Computed values

PBE0@PBE run on 2H-PbI2 in P-3m1, sheet, 1 layer finished: calculated minimum direct band gap = 4.309 eV; vs expt.: bulk PbI2 (P-3m1): band gap 2.55 eV (a direct gap, at about 4 K, from the exciton series)
r2SCAN+rVV10 run on ordered In₀.₇₅Al₀.₂₅P in Cm finished: calculated minimum direct band gap = 1.404 eV; vs expt.: In0.75Al0.25P (alloy, P63mc): band gap 2.05 eV (nanostructure, 300 K, cathodoluminescence)
WC run on Zn₂BeS₂Se in P3m1, (112̄0)-oriented surface, 7.5 Å thick film finished: calculated minimum direct band gap = 2.665 eV
PBE run on SiO2, (0001) film, about 9 Å thick finished: calculated minimum direct band gap = 3.855 eV